Calculated properties

crystal; symmetry; theory; volume [Å³ per atom]; lab value
Na3HTe; P63/mmc; r²SCAN; 21.2; -
Ba2 Cs1 H2 I3; P4mm; r²SCAN; 35.9; -
Ge2 I2 Te1; P-3m1; r²SCAN+rVV10; 31.8; -
Ba1 H1 I1; P4/nmm; r²SCAN; 29.3; volume = 28.73 Å³/atom (diffraction)